DFT results

YbB$_6$ (Pm-3m) | r2SCAN+D3 | volume 9.8 Å³ per atom
AgBiP2Se6 (R-3) | rev-vdW-DF2 | volume 25.6 Å³ per atom; vs experiment: volume 25.30 Å³/atom (293 K, diffraction)
CdSiP$_2$ (I-42d) | revPBE+D3 | elastic constant C33 105 GPa | elastic constant C44 53.6 GPa | elastic constant C66 49.9 GPa
Ca$_2$MgSi$_2$O$_7$ (P-42$_1$m) | r2SCAN+D3 | static dielectric constant 10.2; vs experiment: static permittivity 8 (along c, 295 K, capacitance)